Calculated properties

formula	space group	case	measured	method	calculated minimum direct band gap [eV]
K$_2$PdCl$_4$ (potassium palladium(II) chloride)	P4/mmm	+1.5% biaxial strain in (001), no Poisson relaxation	unstrained K2PdCl4 (P4/mmm): optical gap = 1.83 eV (single crystal, 8 K, optical absorption)	DFT-r2SCAN	1.790
ordered Si$_{1.5}$Ge$_{1.5}$N$_4$	R3	uniaxial [0001] strain of +4.5%	-	DFT-r2SCAN	3.146
SSeZr	P3m1	uniaxial [11$\bar{2}$0] strain of +1.2%	-	DFT-HSE06	1.916
Ge4SSe3	Pm	-0.8% biaxial strain in the (001) plane	-	HSE06@PBE	1.437
ordered In$_{0.5}$Ga$_{0.5}$Se	P3m1	+3% strain along [11$\bar{2}$0], no Poisson relaxation	-	r2SCAN+rVV10	0.493
La$_3$O$_7$Ta	Cmmm	-1% (001) biaxial strain	unstrained La3O7Ta (orthorhombic weberite, Cmcm): band gap = 4.6 eV	DFT-PBE	3.699
ordered Sc$_{0.5}$In$_{0.5}$N	P$\bar{3}$m1	-	-	GW (G0W0@PBEsol)	1.997
Li2SnN2	P-3m1	+2.25% shear strain between [0001] and [1-100]	-	PBE0	4.144
As$_2$O$_7$Sn$_2$	P2$_1$/c	in the Sn$_2$P$_2$O$_7$ lattice	-	HSE06@PBE	3.024
AgBr$_2$K	P$\bar{3}$m1	+0.75% (0001) biaxial strain	-	HSE06@PBE	3.686
ordered Na$_{0.5}$Li$_{0.5}$Cl$_{0.5}$Br$_{0.5}$	R3m	uniaxial [0001] strain of -0.75%	-	GW (G0W0@PBE)	7.044
orthorhombic GeS	Pnma	+3% biaxial strain in the (100) plane, other dimensions held	unstrained GeS (Pnma): smallest direct gap = 1.59 eV (single crystal, 295 K, photoreflectance)	rev-vdW-DF2	1.547
delafossite AgInO2	R-3m	-2.4% biaxial strain in the (10-10) plane	unstrained AgInO2 (3-layer polytype, R-3m): smallest direct gap = 3.0 eV (powder, diffuse reflectance)	DFT (LDA)	1.177
HfSnO4	R-3m	-	-	HSE06@PBE	4.515
GaIn$_2$N$_3$	P$\bar{3}$m1	+0.75% (10$\bar{1}$0) biaxial strain	-	PBE0@PBE	2.338
Al$_3$As$_2$Sb	P3m1	uniaxial [0001] strain of +0.75%	-	HSE06@PBE	1.342